1. Ti3B4 in Immm, dilute Ga impurity: r2SCAN solution enthalpy ΔH_sol of gallium 1.18 eV, heat of solution of gallium at its solubility limit 2.15 eV, change in crystal volume on incorporating a single gallium impurity 10.8 Å³
2. Ba7Au4P in Cm: r2SCAN heat of formation -0.8 eV per atom
3. Be35NiSe36 in P1: HSE06 calculated E_g 2.1 eV
4. Sr2Ag(AsO4)2 in C2/m: HSE06 calculated minimum direct band gap 2.36 eV, calculated SOC-corrected band gap 2.22 eV
5. NaPd2Si2 in I4/mmm: r2SCAN magnetic moment per atom 0.0 μB/atom
6. Tl2Ag2GeTe4 in Fmm2: HSE06 calculated minimum direct band gap 0.90 eV
7. Ti2SnO5 in P21/m: G₀W₀@r2SCAN (with r2SCAN's spin-orbit coupling added) calculated minimum direct band gap (G0W0+SOC) 3.90 eV, calculated difference between the direct and fundamental band gaps (G0W0+SOC) 0.62 eV
8. Nb5Si3 in P63/mcm, (10-11) surface: r2SCAN+rVV10 surface energy γ 2.6 J m-2
9. LuAl3C3 in P6_3/mmc, temperature: 300, doping: 20: r2SCAN's bands with HSE06's correction to the gap (with spin-orbit coupling) calculated E_g with SOC (negative values indicate band overlap) 0.70 eV
10. GaV3O9 in C2/c: HSE06 calculated E_g 4.1 eV
11. FeSi in Pm-3m: PBEsol mass per unit volume 6.84 g/cc, signed distance to the hull of all other phases (positive above) 8 meV per atom, DOS at the Fermi level 0.23 per eV per atom; vs expt.: FeSi (P213): density 6.16 g/cm³ (X-ray)
12. orthorhombic lanthanum indium oxide, neutral O vacancy: r2SCAN vacancy-induced Δμ_tot 0.00 μ_B
13. CoCu in P3m1: r2SCAN elastic shear modulus 75 GPa, Young's modulus (Y) 198 GPa
14. SrFeTeO6 in C2: r2SCAN+U elastic shear modulus 45 GPa, Young's modulus (Y) 117 GPa
15. cinnabar-type mercury(II) selenide(10-10) surface in P3_221: r2SCAN E_vac − E_VBM 5.8 eV; vs expt.: HgSe (F-43m): ionisation energy 5.8 eV (photoelectric threshold)
16. Cu2BeSiTe4 in I-4: r2SCAN magnetic moment per atom 0.0 μB/atom
17. BaAuO2(110) surface in C2/m: r2SCAN surface energy γ 0.5 J m-2
18. BaSrLaBiO6 in P-1: r2SCAN volume per atom 17 Å3/atom
19. chalcopyrite silver selenogallate: r2SCANh volume per atom 25 Å3/atom; vs expt.: volume 24.26 Å³/atom (diffraction)
20. ZrCoGa5 in P4/mmm: r2SCAN+rVV10 heat of formation -0.4 eV per atom
21. TaZn2Al in P4/mmm: derived from r2SCAN, and from the RPA on the lowest face (on RPBE's orbitals, with r2SCAN's relaxation) shear modulus times atomic spacing, normalized by the random-phase approximation (RPA) surface energy 11.7
22. Sc5SbTe5 in Cm: r2SCAN, for its lowest face surface energy 0.62 J m-2, Φ 3.97 eV
23. Cd5TeSe4 in I-4m2: r2SCAN+rVV10 elastic shear modulus 14 GPa, Young's modulus (Y) 39 GPa
24. CuSbTe in Pnma: r2SCAN bulk modulus 52 GPa
25. CuFe2V3O12(01-1) surface in P-1, slab: large: the study of adsorption in HSE06+D4 (starting from r2SCAN's structures) E_ads(H) from HSE06+D4 -2.72 eV
26. Mn2AgZn9(111) surface in P4/mmm: r2SCAN surface energy γ 1.2 J m-2
27. Mn3Pd5(221) surface in Cmmm: r2SCAN surface energy γ 1.6 J m-2
28. HfRh3Ge2 in P6_3/mmc: r2SCAN elongation of the equilibrium crystal habit 1, particle flatness (Wulff model) 1.12, surface area fraction of the dominant form on the equilibrium crystal shape 36 %, weighted surface energy γ̄ (Wulff shape) 1.79 J m-2, energy of formation of a 5 nm nanocrystal -0.575 eV per atom, Wulff crystal sphericity 0.96
29. Ti3Tc2Al in P-3m1: r2SCAN calculated E_g 0.0 eV
30. SrCa3Hf4O12 in Pm: an optimally tuned hybrid (PBE-based, with a spin-orbit correction) calculated lowest direct band gap minus fundamental band gap from the optimally tuned hybrid 0.00 eV
31. Sr2Cd6Sn3 in P-62m: r2SCAN+rVV10 bulk modulus 48 GPa
32. Ag8Hg16In7NbSe32(010) surface in P1: r2SCAN+rVV10 surface energy γ 0.3 J m-2